Simulation summary

1. Heusler Co2MnGa: r²SCAN+SOC magnetic moment per atom 1.11 Bohr magnetons per atom; vs experimental value: saturation moment per atom = 1.035 μB (5 K, magnetometry)
2. Ag2CuSnS4 [I-4]: GGA-PBEsol (remark: without LO-TO splitting) highest Γ-point phonon frequency 327 1/cm
3. WMoN [P2/m, no. 10]: GGA-PBEsol ΔH_f -0.31 eV/atom
4. LuZnPO [R-3m, no. 166]: MACE-MPA-0+D3(BJ) (machine-learned potential) cell volume per atom 15.5 Å3/atom
5. ScY3Ga2N6 [P3m1, no. 156], with the lattice vectors of ScIn3Ga2N6: HSE06 hybrid DFT average nearest-neighbor distance 2.007 Å, average of the 4 shortest interatomic distances from the Y site 2.154 Å
6. Al3BN2P2 [P-4m2, no. 115], +0.8% equibiaxial strain in (001): GW (G₀W₀@PBE) calculated lowest direct band-gap energy E_dir 1.403 eV
7. trifluorosilane (SiHF3) [Cmc21, no. 36], under an applied pressure of 3 GPa: HSE06+D3 distance from hydrogen to the furthest atom in its first coordination sphere 1.445 Å, ΔV/V_0 -23.82 %
8. Sr3CaN4H2 [P1, no. 1]: r2SCAN meta-GGA ΔH_f -0.66 eV/atom
9. Ca2MgO3 [P-3m1, no. 164]: HSE06 hybrid DFT cell volume per atom 12.3 Å3/atom
10. WVC [P-3m1, no. 164]: PET-MAD-S 1.6 (machine-learned potential) ΔH_f -0.34 eV/atom
11. NaZnAs [P63mc]: GW (G₀W₀@r²SCAN) (remark: doubtful: the step to a band edge, which was taken from another method's bands, may not hold here) calculated E_g 0.89 eV
12. Cu2O [Pn-3m], at 8 GPa: rSCAN calculated lowest direct band-gap energy E_dir 0.901 eV; vs experimental value: Cu2O (cuprite, Pn-3m) at ambient pressure: band gap = 2.1 eV